Task: estimate the optPBE-vdW result for Y2Zr2O7 (yttrium zirconate) (C2/m).
Answer: mean electron mass 0.52 m_e

Q: What does GGA-PBEsol give for La3VSb5 (P6_3/mcm)?
A: The spin polarisation near the Fermi level is 37.78 % and the largest spin moment on one atom is 1.333 μB.

Q: What does GGA-PBEsol give for CrPd3 (I4/mmm) (-1.6% biaxial strain in the (001) plane)?
A: The net moment is 0.64 μB/atom.

Task: estimate the GGA-PBEsol result for WIrNi4 (F-43m) (-1.5% biaxial strain in the (001) plane, other dimensions held).
Answer: calculated band gap 0.00 eV

Task: estimate the MACE-MPA-0 (machine-learned potential) result for Al5PAs3Sb (C2) (C2 order with 50% unlike pairs).
Answer: volume 23.8 Å³/atom

Q: What does GGA-PBEsol give for Co2Pt4AuNi (P4mm)?
A: The volume is 13.7 Å³/atom.

Task: estimate the SevenNet-0 (machine-learned potential) result for Mg4RhCu2Ag (R-3m) (remark: without LO-TO splitting).
Answer: top optical phonon 259 cm-1

Task: estimate the r²SCAN result for Ag3Cd2AsO6 (C2/m) (+3.6% shear strain between [010] and [100]).
Answer: calculated smallest direct gap 0.480 eV

Q: What does GGA-PBEsol give for Co2Pt2Cu3 (R3m)?
A: The net moment is 0.50 μB/atom.

Q: What does LDA (VWN) give for hexagonal delafossite YCuO2 (-4.5% biaxial strain in the (0001) plane)?
A: The calculated band gap is 2.54 eV.
When unstrained YCuO2 (phase not stated) is measured, the optical gap is 3.5 eV.

Q: What does LAK give for CsRb2IrO4 (I-4m2) (remark: doubtful: it includes the strain energy of another functional's geometry)?
A: The energy of formation is -1.47 eV/atom.

Task: estimate the r²SCAN+D3(BJ) result for CO2 (carbon dioxide) (P4_2/mnm) (at 1 GPa).
Answer: volume 12.9 Å³/atom
Measurements on CO2 (Pa-3) at ambient pressure find a volume of 14.82 Å³/atom (150 K, diffraction).

Task: estimate the HSE06+D3(BJ) result for Zn4S2SeTe (P3m1).
Answer: calculated smallest direct gap 1.277 eV

Task: estimate the r²SCAN result for Tl2FeF5 (P4/mmm).
Answer: largest spin moment on one atom 4.213 μB

Task: estimate the vdW-DF2 result for monoclinic carbon tetrabromide (at 8 GPa) (remark: doubtful).
Answer: hole mass (harmonic mean over directions) 0.965 m_e

Q: What does MACE-MPA-0 (machine-learned potential) give for MnPd5 (Amm2) (-0.75% uniaxial strain along [100])?
A: The energy relative to the unstrained cell is 0.542 meV/atom and the uniaxial stress, positive in tension is -1.491 GPa.

Q: What does HSE give for CaZnSi (P-6m2)?
A: The volume is 21.8 Å³/atom.

Task: estimate the GGA-PBEsol result for Pd2In3 (P-3m1) (-2% biaxial strain in the (10-10) plane).
Answer: density of states within about 0.2 eV of the Fermi level 0.285 states/eV per atom and mean in-plane stress, positive in tension -3.844 GPa

Task: estimate the r²SCAN result for CrB2 (Cmmm) (spins parallel).
Answer: largest spin moment on one atom 2.024 μB
Measurements on CrB2 (hexagonal C32 (AlB2-type), P6/mmm) find an ordered moment of 0.5 μB (single crystal, for Cr, neutron scattering).

Q: What does PET-MAD-S 1.6 (machine-learned potential) give for Fr2NaLiTe2 (P-4m2)?
A: The elastic constant C44 is 4.47 GPa, the Poisson's ratio (Hill average) is 0.318, the longitudinal speed of sound in a polycrystal is 2.041 km/s, the transverse speed of sound in a polycrystal is 1.055 km/s and the elastic Debye temperature is 103.6 K.

Task: estimate the HISS+SOC result for ScHfGa4 (F-43m) (on the lattice of ScHfAl4).
Answer: calculated band gap 0.00 eV

Q: What does r²SCAN+D3(BJ) give for In5BiTe9 (Cm)?
A: The lattice constant a is 7.526 Å, the lattice constant b is 12.71 Å, the lattice constant c is 10.46 Å, the density is 6.589 g/cm³, the mean distance to the nearest neighbour is 2.902 Å and the β of the conventional cell is 103.4 °.

Q: What does MACE-MPA-0 (machine-learned potential) give for Hg2Cd3Se4Te (Imm2) (+2% biaxial strain in the (100) plane)?
A: The volume is 32.5 Å³/atom.

Q: What does GGA-PBEsol give for IrCo4Rh2 (R3m)?
A: The energy of formation is 0.09 eV/atom.